First-principles data

With HSE06, we obtain for CuPtW (space group P4/nmm) ((110) in-plane biaxial strain of +2%) an electronic density of states near the Fermi level (within about 0.2 eV) of 0.337 states/eV per atom, a strain energy of 8.603 meV/atom and an average of the two in-plane principal stresses (tension taken as positive) of 4.570 GPa. With optB88-vdW, we obtain for BaMgRb2Sb2 (space group P-4m2) (remark: doubtful) an orientationally averaged effective hole mass (harmonic average) of 2.563 m_0. Experimentally, SiS2 (I-42d) has a volume of 21.34 Å³/atom (diffraction). With HSE06, we obtain for SiS2 (space group Pnnm) a V/N of 16.9 Å³ per atom. With PBEsol, we obtain for BaSn2O3 (space group Imma) a formation energy from the elements of -1.85 eV per atom. Calculations on Cu3Nb (space group Pm-3m) with r2SCAN+SOC yield an electronic density of states near the Fermi level (within about 0.2 eV) of 1.607 states/eV per atom. With PBEsol, we obtain for ordered Cs0.25K0.75H (space group I4/mmm) ((001) in-plane biaxial strain of +0.8%) a lowest zone-center optical phonon frequency (negative if imaginary) of 57.50 cm⁻¹, a ⟨ε∞⟩ of 2.971, a n_avg (long-wavelength limit, mean over directions) of 1.724 and a linear birefringence (e-ray index minus o-ray index) of -0.007. Calculations on LaTi2Zn (space group P4mm) with PBEsol yield a density of 6.268 g/cm3, a mean NN distance of 2.828 Å, an a of 3.082 Å, a lattice parameter c of 8.367 Å and an avg. 1NN shell distance (Ti site) of 3.033 Å. With SevenNet-l3i5 (machine-learned potential), we obtain for Br2CdO2PbSr (space group Cm) (at the lattice parameters of BaPbCdO2Br2) (remark: without LO-TO splitting) an ω_max(Γ) of 465 cm⁻¹. Calculations on Hf3SSe9Sn2 (space group P3m1) with r2SCAN+rVV10+SOC yield a V/N of 25.4 Å³ per atom. With AM05+U, we obtain for CdS3Zn2 (space group I-4m2) ((001) in-plane biaxial strain of +0.75%) an orientationally averaged effective hole mass (harmonic average) of 0.385 m_0. Calculations on ordered Sn0.5Si1.5GeN4 (space group Pm) with HSE06 yield an orientationally averaged effective hole mass (harmonic average) of 1.290 m_0, a G_Hill of 84.99 GPa, an aggregate Young's modulus Y (VRH) of 223.6 GPa, a highest Gamma-point phonon wavenumber of the calculated cell of 1043 cm⁻¹, a mixing energy relative to SnSi5N8 and SnGe5N8 in the Pm structure of 16.38 meV/atom and a Poisson's ratio (Voigt–Reuss–Hill average) of 0.315. With PBEsol, we obtain for Cu3Mg2Zn3 (space group Amm2) a V/N of 14.1 Å³ per atom. Calculations on Cd2Hg2Mg2S5Te (space group C2) with r2SCAN yield an electron effective mass of 0.15 m_0. With PET-OMAD-S (machine-learned potential), we obtain for HfZrPtTe4S2 (space group Cm) (remark: doubtful: it includes the strain energy of another functional's geometry) a formation energy from the elements of -0.73 eV per atom. Calculations on SbPO2F6 (space group P-1) with SevenNet-l3i5+D3(BJ) (machine-learned potential) yield a lowest zone-center optical phonon frequency (negative if imaginary) of 30.08 cm⁻¹. With r2SCAN+rVV10, we obtain for CrF6Y (space group R-3) ((0001) in-plane biaxial strain of -1.5%) a V/N of 15.9 Å³ per atom. With vdW-DF-C09, we obtain for Cu3Pt (space group R-3m) (at the lattice parameters of Cu3Ni) an electronic density of states near the Fermi level (within about 0.2 eV) of 0.362 states/eV per atom and a mean Fermi speed of 7.739 10⁵ m/s. Calculations on MgZn3S4 (space group Pmm2) with r2SCAN yield a density of 3.562 g/cm3, a mean NN distance of 2.348 Å, an a of 3.854 Å, a unit-cell edge length b of 7.724 Å, a lattice parameter c of 5.460 Å and an average distance from the S site to its 4 nearest neighbors of 2.364 Å. Calculations on In3NbTe2 (space group I4/mmm) (at the lattice parameters of In3SbTe2) with r2SCAN yield an electronic density of states near the Fermi level (within about 0.2 eV) of 1.083 states/eV per atom. With r2SCAN, we obtain for C5Si4Ti (space group Imm2) (remark: doubtful) an orientationally averaged effective hole mass (harmonic average) of 0.897 m_0. Calculations on Mo5W (space group Cmmm) with HISS yield a theoretical energy band gap of 0.00 eV. With WC, we obtain for Cr2Ir (space group Cmcm) a theoretical energy band gap of 0.00 eV. Calculations on InGaAsBi (space group P3m1) with PBEsol (remark: without LO-TO splitting) yield an ω_max(Γ) of 233 cm⁻¹. Calculations on Al6PSb5 (space group Pmm2) with PBEsol (remark: doubtful) yield a low-frequency dielectric constant of 13.1.